Computed values

PET-OMat-S (machine-learned potential) gives Cu on the Pd site (CuPd) in Cr₃PdN (space group R3̄m) (1 in every 7 substituted) a substitution energy of 0.84 eV. r²SCAN-L predicts that a neutral S vacancy (site 4 of 7) in Mo3Re2S7Te3 (space group Cm) (30-atom cell, from the pure elements) (remark: doubtful: it includes the strain energy of another functional's geometry) has a defect formation energy of 2.12 eV. PBEsol gives Rb on the Ba site (RbBa) (12-fold site) in Ba₂CaAu (space group R3m) (12.5% Rb-doped) a density of states within about 0.4 eV of the Fermi level of 1.042 states/eV per atom. HISS gives Zn₃Ta₂O₈ (space group C2/c) a calculated widest gap near the Fermi level of 6.383 eV and a calculated gap between filled and empty levels of 6.383 eV. In the lab, Zn3Ta2O8 (C2/c) shows a band gap of 4.5 eV (powder, UV-Vis diffuse reflectance). PBEsol gives Nb on the Pd site (NbPd) in TiPdGe (space group P6̄2m) (5.56% Nb-doped) a density of states within about 0.4 eV of the Fermi level of 0.608 states/eV per atom. r²SCAN+D3(BJ) predicts that a Mg₅Zn(112̄0) slab (space group P6̄m2) (d_slab = 6.3 Å) has a work function of 3.35 eV. vdW-DF-cx gives TiMn₂Al (space group Fm3̄m) (remark: doubtful) a net moment of 0.74 μB per atom. HSE06 predicts that a RuRh₄(0 0 1) slab (space group I4/m) (d_slab = 7.5 Å) has a calculated band gap of 0.00 eV. PET-OMAD-S (machine-learned potential) gives Hf substituting for Y in Y2Pd6P3 (space group P31m) (1 in 6) a substitution energy of 1.47 eV. PBEsol predicts that NaInO2 (space group R-3m) has a lattice constant a of 3.245 Å, a lattice constant c of 16.39 Å, a density of 5.660 g/cm³, a mean distance to the nearest neighbour of 2.267 Å and a mean distance from In to its 6 nearest neighbours of 2.210 Å. In the lab, it shows a = 3.235 Å (rhombohedral delafossite, hexagonal setting). PBEsol predicts that a neutral Zr vacancy (site 1 of 5) in Hf2Zr5C3N4 (space group Cm) (42-atom cell) has a density of states within about 0.4 eV of the Fermi level of 0.260 states/eV per atom. MS-B86bl predicts that a neutral vacant Pt site (VPt) (site 1 of 3) in Ca₂Pt₄AuSn₃ (space group P4̄m2) (30-atom supercell) has a density of states within about 0.4 eV of the Fermi level of 0.451 states/eV per atom. TM predicts that a Pt₂GeSi₂(0 1 0) slab (space group P2₁/m) (d_slab = 7.2 Å) has a work function of 4.67 eV. PET-MAD-S 1.6 (machine-learned potential) gives TaW₃Mo₈ (space group Immm) a volume of 16.0 Å³ per atom. PBEsol gives vanadium on the W site in delta-WC (1 in every 18 substituted) a density of states within about 0.4 eV of the Fermi level of 0.214 states/eV per atom. HSE06 predicts that a neutral vacant In site (VIn) (site 1 of 3) in ordered In₀.₆Ga₀.₄N (space group Cm) (30-atom supercell) has a calculated widest gap near the Fermi level of 0.367 eV, a calculated gap between filled and empty levels of 0.367 eV, a net spin moment of the cell of 3 μB and a largest spin moment on one atom of 0.574 μB.